Computed values

Within r²SCAN, a (1 1 0)-oriented surface of ThNiGe₂ (Cmcm) (spin-paired calculation) is found to have a surface energy γ of 1.36 J m⁻².
bismuth titanate (Bi₄Ti₃O₁₂) (Pc) was studied in r²SCAN, where its electron polaron level below the CBM equals 0.74 eV and its electron self-trapping energy equals 0.25 eV.
Li₁₈CaMg₂Hf₆Zr₆N₂₄ (P3̄m1) was studied in r²SCAN, where its net magnetization equals 0.00 μB per atom.
Within r²SCAN+rVV10, a (1 0 0)-oriented surface of copper indium telluride (CuInTe₂) (P4₁2₁2) is found to have a surface energy γ of 0.34 J m⁻².
Within the study of a defect (r²SCAN, against HSE06's band edges), a H interstitial defect in CuHgSeBr (Pmma) is found to have a defect formation energy (DFE) with E_F at the center of the band gap, under defect-favoring growth conditions of 1.43 eV.
Ag2GaTe3 (Imm2) was studied in r²SCAN, where its mass density equals 6.03 g cm⁻³, its decomposition energy (negative if stable) equals 42 meV per atom, its cohesive energy (E_coh) equals 2.77 eV/atom and its DOS at E_F equals 0.55 per eV per atom.
Within r²SCAN, Hf₇Al₃B₂₀ (P6/mmm) (element: Al) is found to have a specific surface energy of the easiest face in its most favourable termination of 1.23 J m⁻², a work function of the most stable termination of the lowest-energy surface of 4.63 eV and a plan-view Al share of the lowest-surface-energy plane of 95 %.
tin(II) telluride (SnTe) (Cmcm) was studied in r²SCAN+rVV10, where its V/N equals 31.6 Å³/atom. Measurements on SnTe (Fm-3m) find a volume of 31.55 Å³/atom (diffraction).
BeMnHfO₄ (Pnma) was studied in r²SCAN+U, where its mass density equals 6.51 g cm⁻³ and its decomposition energy (negative if stable) equals 105 meV per atom.
NaSiO(OH)₃ (R3̄) was studied in r²SCAN+rVV10, where its mass density equals 2.26 g cm⁻³, its decomposition energy (negative if stable) equals 16 meV per atom and its cohesive energy (E_coh) equals 4.61 eV/atom.
Ti₄C₃Cl (P6₃/mmc) was studied in r²SCAN, where its Wulff area ratio A_{hkl}/A_total for the dominant form equals 92 % and its crystal elongation from the Wulff construction equals 1.
Ti8O15 (Cmm2) was studied in r²SCAN, where its weighted surface energy of the Wulff shape equals 0.79 J m⁻², its equilibrium morphology flatness equals 1.16, its crystal elongation from the Wulff construction equals 1.2 and its nanoparticle formation energy (size 5 nm) equals -3.152 eV/atom.
Within r²SCAN+rVV10, a (0 0 1)-oriented surface of Ba₂Ac₂GeS₃ (Pmma) is found to have a surface energy γ of 0.43 J m⁻².
A (3 3 1)-oriented surface of half-Heusler MgPtSb was studied in r²SCAN, where its surface energy γ equals 0.99 J m⁻².
Ti₃AlN (Cmcm) was studied in r²SCAN, where its net magnetization equals 0.00 μB per atom.
Within r²SCAN, Ba₄Cu₅Ag (C2/m) (remark: the magnetic order is undecided) is found to have a largest site-resolved magnetic moment of 0.02 μB, a saturation magnetisation μ_0M_s of 0.01 T and an absolute value of the spin polarization at E_F of 15 %.
Within HSE06+D3, NaCu₂AsS₄ (I4̄2m) is found to have a calculated VBM–CBM gap of 2.33 eV.
A (2 1 1)-oriented surface of Ba₂TiSnO₆ (Fm3̄m) was studied in r²SCAN, where its surface energy γ equals 1.19 J m⁻².
Within the study of a defect (r²SCAN+rVV10, against HSE06's band edges), Sb on Te's site in Mg3CdTe4 (P-43m) is found to have a defect formation energy (DFE) with E_F at the center of the band gap, under defect-favoring growth conditions of 1.12 eV.
epsilon-titanium monoxide was studied in r²SCAN, where its mass density equals 5.17 g cm⁻³, its cohesive energy (E_coh) equals 6.57 eV/atom and its DOS at E_F equals 0.091 per eV per atom. Experimentally, TiO (cubic, Fm-3m) has a density of 4.917 g/cm³ (298 K, macroscopic density, quenched from 1000 C, vacancy-containing). Experimentally, TiO (phase not stated) has a cohesive energy of 1238.8 kJ/mol (standard enthalpy of atomisation at 298 K).
Within HSE06+D3, ScClF₂ (Cmmm) is found to have a V/N of 20.0 Å³/atom.
Within r²SCAN+rVV10, Na2PdBr2Cl2 (Cmce) is found to have a net magnetization of 0.00 μB per atom.
Ca7Ag16PdTe16 (C2/m) was studied in HSEsol, where its calculated VBM–CBM gap equals 0.52 eV.
Within r²SCAN, ZnNb₃₅O₃₆ (Pmmm) is found to have a formation enthalpy of -2.19 eV/atom.